SrCaPt2Mg [Imm2] by GGA-PBEsol -> formation enthalpy -0.78 eV per atom
CdCN2 [R-3m], +0.75% strain applied along the [11-20] axis by GGA-PBEsol -> εs 12.2
1T-PdSe2 [P-3m1], +2% uniaxial strain along [0001] by HSE -> atomic volume 20.6 A^3/atom [measured: unstrained PdSe2 (Pbca): volume 21.20 Å³/atom (diffraction)]
Y2CS [P63/mmc] by HSE -> K0 112 GPa